Computed values

Be3ZnSe4 in P-43m (evaluated at temperature T = 600 K) was studied in r2SCAN meta-GGA, where its κ_lat equals 13 W/(m·K), its isotopically pure κph equals 14 W/(m·K), its κph with boundary scattering for 100 nm grains equals 7.1 W/(m·K), its lattice thermal diffusivity (D_lat) equals 6.1 mm²/s, its isochoric heat capacity Cv equals 2.13 MJ/(m³ K) and its Cv-weighted anharmonic phonon linewidth as % of frequency equals 1.4. P-type carriers in SnIn2Te4 in I-4 was studied in r2SCAN + SOC (remark: The undoped crystal's own electrons and holes change the coefficient by 10 μV/K or more up to 10¹⁹ per cm³ at 600 K and up to 10¹⁹ at 900 K, and the second set's often at heavier doping and lower temperature too. Those values, of which some even have their sign reversed, hang on the gap, and on giving electrons and holes the same relaxation time. r2SCAN usually makes a gap too narrow. HSE06 gives these bands a gap of 0.66 eV), where its thermoelectric power (TEP) at 900 K with doping of 1e+18 per cubic centimetre equals -5 uV/K, its thermoelectric power (TEP) at 900 K with doping of 1e+19 per cubic centimetre equals 208 uV/K, its thermoelectric power (TEP) at 900 K with doping of 1e+20 per cubic centimetre equals 310 uV/K and its thermoelectric power (TEP) at 900 K with doping of 1e+21 per cubic centimetre equals 128 uV/K. Ba3In2MoO9 in P-3m1 was studied in r2SCAN meta-GGA, where its Fröhlich α (holes) equals 4.49, its polaron binding energy for holes equals 292 meV and its averaged LO-phonon energy ELO equals 61 meV. Within r2SCAN meta-GGA, Nb2Ba5O10 in Cmc2_1 (remark: has imaginary modes) is found to have a most negative phonon frequency of -77 cm-1 and an upper limit of the phonon spectrum of 790 cm-1. Cs2NaYCl6 (cesium sodium yttrium chloride) in Fm-3m was studied in r2SCAN+rVV10, where its ΔEf equals -2.54 eV/atom. Experiment gives it a formation enthalpy of -2400 kJ/mol (ideal cryolite (elpasolite), cubic, single crystal, 298 K, solution calorimetry with thermochemical cycle). Within r2SCAN and PBEsol, LaO3 in Cmcm is found to have an ε∞ of 8.53, an ionic dielectric constant of 13.8, a refractive index of 2.92, an optical birefringence of 1.151, a below-gap reflectance of 0.240 and an electronic polarizability of 9.20 Å³ per formula unit. Within r2SCAN meta-GGA, Cu2HfTe3 in C2/m is found to have an average phonon wavenumber of 120 cm-1, a Debye temperature ΘD based on the mean phonon frequency ⟨ω⟩ of 230 K, a largest gap in the phonon spectrum of 9 cm-1, a zero-point energy of 22.3 meV per atom and a specific heat cv at 298 K of 0.211 J g⁻¹ K⁻¹. CuAu-ordered AlGaAs2 in P-4m2 (evaluated at temperature T = 600 K) was studied in r2SCAN meta-GGA, where its κ_lat equals 19 W/(m·K), its isotopically pure κph equals 19 W/(m·K), its κph with boundary scattering for 100 nm grains equals 9.1 W/(m·K), its lattice thermal diffusivity (D_lat) equals 11 mm²/s, its isochoric heat capacity Cv equals 1.77 MJ/(m³ K) and its Cv-weighted anharmonic phonon linewidth as % of frequency equals 0.89. Within r2SCAN+U, tavorite-type lithium vanadium fluorophosphate is found to have a centroid of the Li-projected phonon DOS of 324 cm-1, a centroid of the V-projected phonon DOS of 313 cm-1, a centroid of the P-projected phonon DOS of 642 cm-1, a centroid of the O-projected phonon DOS of 515 cm-1 and a centroid of the F-projected phonon DOS of 325 cm-1. Within r2SCAN + SOC, p-type carriers in Sr(ClO3)2 (strontium chlorate) in Fdd2 (remark: The holes are so heavy that they may hop rather than move in bands, which the calculation assumes) is found to have a maximum power factor per unit relaxation time (PF/τ) at 300 K of 12 ×10¹⁰ W/(m K² s), a maximum power factor per unit relaxation time (PF/τ) at 600 K of 13 ×10¹⁰ W/(m K² s) and a maximum power factor per unit relaxation time (PF/τ) at 900 K of 12 ×10¹⁰ W/(m K² s). Electron transport in Pd2BaP4 in I4/mmm was studied in HSE06 + SOC, where its maximum power factor per unit relaxation time (PF/τ) at 300 K equals 0.74 ×10¹⁰ W/(m K² s), its maximum power factor per unit relaxation time (PF/τ) at 600 K equals 1.1 ×10¹⁰ W/(m K² s) and its maximum power factor per unit relaxation time (PF/τ) at 900 K equals 1.2 ×10¹⁰ W/(m K² s). BiLu3O3 in C2/m was studied in r2SCAN meta-GGA, where its rms vibrational amplitude of O in the a direction at 298 K equals 0.087 Å, its √⟨u_b²⟩ of O at 298 K equals 0.080 Å and its O c-axis RMS displacement at 298 K equals 0.112 Å.